DFT results

Crystal & Symmetry & System & experimental value & Theory & Computed energy band gap [eV] \\
\hline
Na$_{2}$CaGeCl$_{6}$ & R3 & -0.75% biaxial strain in the (0001) plane & - & DD-PBE0 & 6.26 \\
CuNiSn$_{4}$ & P4/mmm & - & - & HSE06 & 0.00 \\
InAlSb$_{2}$ & R3m & +1.5% biaxial strain in the (0001) plane & - & TASK & 1.26 \\
RbMoTeO$_{6}$ & P312 & -0.5% uniaxial strain along [0001] & - & r²SCAN & 0.00 \\
Rb$_{3}$ClBr$_{2}$ & P$\bar{3}$m1 & at 0.5 GPa & - & DD-RSH-CAM & 7.94 \\
GeAlSbSe & P3m1 & - & - & TPSSh & 1.27 \\
lithium tellurite (Li$_{2}$TeO$_{3}$) & P321 & - & - & r2SCAN+D3(BJ) & 3.08 \\
Li$_{2}$HgSiSe$_{2}$Te$_{2}$ & Fmm2 & +1.2% shear strain between [010] and [100] & - & HSE06 & 1.36 \\
SrTiN$_{2}$ & P4/nmm & - & band gap 1.63 eV (polycrystal, optical absorption edge) & r²SCAN & 1.18 \\
Li$_{3}$UO$_{4}$ & I4/mmm & +3% uniaxial strain along [100], other dimensions held & - & HISS & 5.17 \\
GaScIn$_{2}$N$_{4}$ & I4/mmm & at 8 GPa & - & DSH+SOC & 2.22 \\
NaLiHg$_{2}$I$_{6}$ & Cm & - & - & LMBJ & 2.31 \\
BaSnS$_{2}$ & Pm & - & BaSnS2 (monoclinic, P21/c): band gap 2.4 eV & HSE06 & 1.26 \\
Mg2C3 & Pnnm & -2.4% biaxial strain in the (001) plane & - & HSE06 & 2.75 \\
VRh$_{2}$Ag & Ama2 & - & - & HSE06 & 0.00 \\
karrooite (magnesium dititanate) & Cmcm & - & band gap 3.4 eV (pseudobrookite) & HISS & 5.28 \\
Sr$_{4}$BaS$_{5}$ & I4/mmm & - & - & revM06 & 4.69 \\
Mo2RuIr5Al4 & I4/mmm & +0.8% uniaxial strain along [100] & - & LDA & 0.00 \\
BeHg$_{3}$Te$_{4}$ & I$\bar{4}$2m & - & - & HSE06 & 0.79 \\
CsK$_{2}$ScP$_{2}$O$_{8}$ & P$\bar{3}$m1 & +1.2% uniaxial strain along [11-20] & - & HSEsol & 6.14 \\
CaRhN & P4/mmm & - & - & HSEsol & 0.00 \\
strontium hafnium oxide (SrHfO$_{3}$) & R$\bar{3}$ & +2% biaxial strain in the (0001) plane & unstrained SrHfO3 (cubic perovskite, Pm-3m): band gap 6.1 eV & v2-sregTM & 4.36 \\
RhCuAs & F$\bar{4}$3m & - & - & AM05 & 0.00 \\
RuSn$_{2}$ & I4/mcm & - & - & r2SCAN+D3(BJ) & 0.00 \\
Li$_{2}$CaSiSe$_{4}$ & I$\bar{4}$ & - & - & HSE06 & 3.63 \\
Mg$_{4}$TaNbN$_{6}$ & C2 & - & - & r2SCAN+D3(BJ)-ATM+SOC & 1.31 \\
Sn$_{4}$TiS$_{4}$Se$_{6}$ & P3m1 & at 1 GPa & - & HSE06+D3(BJ) & 0.78 \\
Cd$_{3}$Mg$_{2}$SeTe$_{4}$ & R3m & - & - & HSE06 & 1.62 \\
BiAsSe$_{3}$ & R3m & at 3 GPa & - & rVV10 & 0.20 \\
silicon(IV) selenide (SiSe$_{2}$) & P4$_{1}$2$_{1}$2 & - & SiSe2 (phase not stated): band gap 2.4 eV & SCAN & 0.00 \\
CsLiCd$_{3}$O$_{4}$ & Cm & - & - & mBJ & 2.39 \\
TiHfNbIr & F$\bar{4}$3m & - & - & PBEsol+SOC & 0.00 \\